formula, symmetry, case, method, V/N [A^3/atom], experimental value
TlWOBr4, C2/m, -, r²SCAN+rVV10, 25.9, -
gamma-TiAl, P4/mmm, -, DFT-LDA, 15.2, -
Sn2GaCuBa, I4mm, -, optB86b-vdW, 24.7, -
stannite CdCu2GeTe4, -, pressure: 2 GPa, MACE-MPA-0+D3(BJ) (machine-learned potential), 27.4, -
SnF4, I-43m, -, DFT-LDA, 12.2, SnF4 (I4/mmm): volume 13.01 Å³/atom (diffraction)
Ca2NH, P-3m1, -, r2SCAN meta-GGA, 16.2, "Ca2NH (Fd-3m): volume 16.28 Å³/atom (293 K, diffraction)"
WNbTe4, Cm, -, rev-vdW-DF2, 25.9, -
Cu4Au, I4/m, -, PET-OMat-S (machine-learned potential), 13.1, -